Task: estimate the GGA-PBEsol result for InTe [I4/mcm, No. 140].
Answer: lattice parameter along the a axis 8.303 Å, length of lattice vector c 7.029 Å, theoretical density 6.646 g/cm3 and ⟨dNN⟩ 2.991 Å
In the lab, InTe (I4/mcm) shows a = 8.444, c = 7.136 Å and a density of 6.29 g/cm³ (298 K).

Task: estimate the PBE+D3(BJ) result for AlB3As4 [Pmm2, No. 25] (P = 1 GPa).
Answer: lattice parameter along the a axis 3.507 Å, b-axis length 6.704 Å, length of lattice vector c 6.250 Å, theoretical density 4.058 g/cm3, ⟨dNN⟩ 2.007 Å and mean first-shell distance ⟨R⟩ for the As site 2.008 Å

Q: What does PBE+D3(BJ) give for GeCrTe3 [R-3, No. 148]?
A: The lattice parameter along the a axis is 6.820 Å, the length of lattice vector c is 19.74 Å, the theoretical density is 6.360 g/cm3, the ⟨dNN⟩ is 2.590 Å, the shortest Te–neighbor distance in the first coordination shell is 2.603 Å and the distance from Te to its farthest first-shell neighbor is 2.741 Å.
Experimentally, it has a = 6.827, c = 20.562 Å (trigonal R-3 layered, single crystal, hexagonal setting, literature diffraction) and a density of 6.091 g/cm³ (trigonal, 293 K, calculated from X-ray cell).

Task: estimate the GGA-PBE result for Zn4Mg3O7 [R3m, No. 160] (biaxially strained by +1% in the (11-20) plane).
Answer: lattice parameter along the a axis 3.286 Å, length of lattice vector c 56.49 Å, theoretical density 4.249 g/cm3, ⟨dNN⟩ 2.005 Å, shortest Zn–neighbor distance in the first coordination shell 2.009 Å and distance from Zn to its farthest first-shell neighbor 2.019 Å

Q: What does GGA-PBEsol give for Ti2PbSrO6 [Pmm2, No. 25] (biaxially strained by -2.25% in the (010) plane)?
A: The lattice parameter along the a axis is 3.805 Å, the b-axis length is 7.915 Å, the length of lattice vector c is 3.907 Å, the theoretical density is 6.867 g/cm3, the ⟨dNN⟩ is 2.035 Å and the shortest Sr–neighbor distance in the first coordination shell is 2.655 Å.

Task: estimate the PBE+D3(BJ) result for La2Cl3I3 [Amm2] (+0.75% uniaxial strain along [100]).
Answer: lattice parameter along the a axis 9.521 Å, b-axis length 4.299 Å, length of lattice vector c 12.34 Å, theoretical density 5.031 g/cm3, ⟨dNN⟩ 3.023 Å and shortest I–neighbor distance in the first coordination shell 3.259 Å

Task: estimate the DFT-LDA result for CoIr [R-3m, No. 166].
Answer: lattice parameter along the a axis 2.612 Å, length of lattice vector c 12.32 Å, theoretical density 17.19 g/cm3 and ⟨dNN⟩ 2.548 Å

Q: What does r²SCAN+D3(BJ) give for SnZrSSe3 [P3m1, No. 156] (biaxially strained by +1.2% in the (0001) plane)?
A: The lattice parameter along the a axis is 3.821 Å, the length of lattice vector c is 12.17 Å, the theoretical density is 5.169 g/cm3, the ⟨dNN⟩ is 2.668 Å, the shortest Se–neighbor distance in the first coordination shell is 2.710 Å and the distance from Se to its farthest first-shell neighbor is 2.713 Å.

Task: estimate the GGA-PBEsol result for In3GaO6 [R3].
Answer: lattice parameter along the a axis 5.392 Å, length of lattice vector c 14.23 Å, theoretical density 7.092 g/cm3, ⟨dNN⟩ 2.050 Å, shortest O–neighbor distance in the first coordination shell 1.973 Å and distance from O to its farthest first-shell neighbor 2.277 Å

Q: What does GGA-PBE give for Zn2SSe [P3m1, No. 156] (uniaxial [11-20] strain of -0.75%)?
A: The lattice parameter along the a axis is 3.949 Å, the length of lattice vector c is 6.493 Å, the theoretical density is 4.602 g/cm3, the ⟨dNN⟩ is 2.389 Å, the shortest Zn–neighbor distance in the first coordination shell is 2.359 Å and the distance from Zn to its farthest first-shell neighbor is 2.488 Å.

Q: What does GGA-PBE give for Cr4MgS8 [R3m, No. 160] (uniaxial [11-20] strain of +3%)?
A: The lattice parameter along the a axis is 6.911 Å, the length of lattice vector c is 17.17 Å, the theoretical density is 3.369 g/cm3, the ⟨dNN⟩ is 2.380 Å, the shortest Mg–neighbor distance in the first coordination shell is 2.503 Å and the distance from Mg to its farthest first-shell neighbor is 2.582 Å.

Q: What does GGA-PBEsol give for Sn2Mn3V3 [Amm2, No. 38] (biaxially strained by -0.8% in the (001) plane)?
A: The lattice parameter along the a axis is 4.319 Å, the b-axis length is 5.485 Å, the length of lattice vector c is 9.489 Å, the theoretical density is 8.200 g/cm3, the ⟨dNN⟩ is 2.445 Å and the shortest Mn–neighbor distance in the first coordination shell is 2.335 Å.

Task: estimate the PBE+U result for Ca2GdAu14Sb [P3m1].
Answer: lattice parameter along the a axis 5.557 Å and length of lattice vector c 13.87 Å

Q: What does GGA-PBEsol give for W2CoB2 [Immm] (at 6 GPa)?
A: The lattice parameter along the a axis is 3.147 Å, the b-axis length is 4.504 Å, the length of lattice vector c is 7.011 Å, the theoretical density is 14.98 g/cm3, the ⟨dNN⟩ is 2.083 Å and the shortest W–neighbor distance in the first coordination shell is 2.312 Å.
In experiments on W2CoB2 (Immm), a = 3.177 Å (quoted experimental cell, on the paper's own axes).

Task: estimate the GGA-PBEsol result for ZnGeN2 [R3m, No. 160] (P = 6 GPa).
Answer: lattice parameter along the a axis 3.151 Å, length of lattice vector c 15.59 Å, theoretical density 6.170 g/cm3, ⟨dNN⟩ 1.864 Å, shortest Zn–neighbor distance in the first coordination shell 1.935 Å and distance from Zn to its farthest first-shell neighbor 2.041 Å

Task: estimate the PBE+U result for CsMnTlF6 [Imma].
Answer: lattice parameter along the a axis 7.818 Å, b-axis length 8.186 Å and length of lattice vector c 11.27 Å